Computed values

In experiments on TaBiBa2O6 (R-3), the band gap is 3.2 eV (film, 40 nm, optical absorption).
Task: estimate the HSE06@PBE result for rhombohedral double perovskite TaBiBa2O6.
Answer: computed energy band gap 3.7 eV

Q: What does TPSS give for a sheet of La2GeBr2 (+1.6% in-plane biaxial strain)?
A: The computed energy band gap is 0.5 eV.

Q: What does PBEsol give for Pt3Nb5Si8 (Pm)?
A: The computed energy band gap is 0.0 eV.

Q: What does PBE give for Cu10GdSr (P6/mmm)?
A: The computed energy band gap is 0.0 eV.

Q: What does HSE06 give for Cd6S3SeTe2 (P3m1) ((11-20) biaxial strain, ε = +3%)?
A: The computed energy band gap is 0.5 eV.

Task: estimate the PBE+D3(BJ) result for AlBN2 (P-3m1) (pressurized to 3 GPa).
Answer: computed energy band gap 1.7 eV

Q: What does HSE06@PBE give for Zn2NaKF6 (Fm-3m) (-1.5% uniaxial strain parallel to [001])?
A: The computed energy band gap is 5.8 eV.

Q: What does BLYP give for LiScSTe (Pmm2)?
A: The computed energy band gap is 0.2 eV.

Q: What does HSE06 give for a sheet of hafnium trisulfide?
A: The computed energy band gap is 1.9 eV.

Task: estimate the PBEsol result for Sr4As2O (I4/mmm).
Answer: computed energy band gap 1.1 eV

Task: estimate the PBEsol result for TiNiAl2 (Pmc21) (+2% biaxial strain in the (100) plane).
Answer: computed energy band gap 0.0 eV

Q: What does PBE0 give for Al3ScO6 (Cm)?
A: The computed energy band gap is 6.8 eV.

Q: What does PBE0@PBE give for Ga2InN3 (I-4m2) (-2% uniaxial strain parallel to [001])?
A: The computed energy band gap is 2.5 eV.

Task: estimate the TPSS result for bismuth orthovanadate (Cmmm) (at the lattice parameters of BiNbO4).
Answer: computed energy band gap 0.2 eV

Task: estimate the rev-vdW-DF2 result for SnCdS2 (P-6m2).
Answer: computed energy band gap 0.0 eV

In experiments on SrSe (Fm-3m), the band gap is 3.81 eV (single crystal, optical spectra).
Q: What does PBE0 give for rock salt strontium selenide (Fm-3m)?
A: The computed energy band gap is 4.1 eV.

Task: estimate the GW (G₀W₀@PBE) result for CaMg2As2 (P-3m1).
Answer: computed energy band gap 2.0 eV

Experiment gives SiO2 (P3221) a band gap of 8.9 eV (α-quartz).
Task: estimate the GW (G₀W₀@PBE) result for quartz (silicon dioxide) (P3221).
Answer: computed energy band gap 8.8 eV

Task: estimate the HSE06@PBE result for AlYPAs (R3m) (at the lattice parameters of InAlPAs).
Answer: computed energy band gap 2.4 eV

Task: estimate the HSE06 result for a sheet of tin(IV) selenide (at the lattice parameters of SnS2).
Answer: computed energy band gap 1.2 eV

Task: estimate the LDA (VWN) result for spinel cadmium aluminate (ε = +1.6% along [001], all other strain components zero).
Answer: computed energy band gap 2.6 eV

Experimentally, K3Sb (α, P63/mmc) at ambient pressure has a band gap of 1.1 eV.
Task: estimate the HSE06@PBE result for potassium antimonide (P63/mmc) (pressurized to 1 GPa).
Answer: computed energy band gap 1.1 eV

In experiments on SnO2 (P42/mnm), the band gap is 3.7 eV (n-type).
Task: estimate the PBEsol result for stannic oxide (P42/nmc) (remark: doubtful).
Answer: computed energy band gap 1.0 eV

Q: What does GW (G₀W₀@PBEsol) give for BiCoZr (F-43m) (-0.5% uniaxial strain parallel to [001])?
A: The computed energy band gap is 1.2 eV.